Experimentally, Mo (Im-3m) has a bulk modulus of 272 GPa (body-centred cubic, XRD in diamond-anvil cell). At the PBEsol level, Mo [Im-3m] shows a bulk modulus of 280 GPa.

At the GW (G0W0@PBE) level, Al2 Hf1 O6 Pb1 [No. 123] shows a calculated smallest direct gap of 4.288 eV.

At the PBEsol level, Cs1 F6 K1 Pt1 [No. 216] (ε_[111] = +2%, uniaxial) shows an energy relative to the unstrained cell of 0.026 meV/atom and a uniaxial stress, positive in tension of 0.184 GPa.

Measurements on unstrained TiO2 (anatase, I41/amd) find a refractive index of 2.55 (powder). Measurements on unstrained TiO2 (rutile, P42/mnm) find an electronic permittivity of 7.3 (square of refractive index). According to PBEsol, titanium dioxide [No. 180] ([1-100]–[11-20] shear strain: +1.5%) has a mean electronic relative permittivity of 3.664 and a long-wavelength refractive index (mean over directions) of 1.914.

At the r²SCAN level, H1 Mo1 Ti1 [No. 8] (under biaxial strain of -2.4% in the (100) plane) shows a density of states within about 0.2 eV of the Fermi level of 0.687 states/eV per atom and a mean Fermi velocity of 3.689 10⁵ m/s.

According to PBEsol, trinickel aluminide [No. 225] (at a pressure of 3 GPa) has a volume of 10.8 Å³ per atom.

According to PET-MAD-S 1.6 (machine-learned potential), ordered In0.75Ga0.25P [No. 8] has a volume of 24.3 Å³ per atom.

According to WC, Ge1 Pd1 Ru5 Si5 [No. 25] (keeping the PdNi5GeSi5 lattice) has a calculated band gap of 0.00 eV.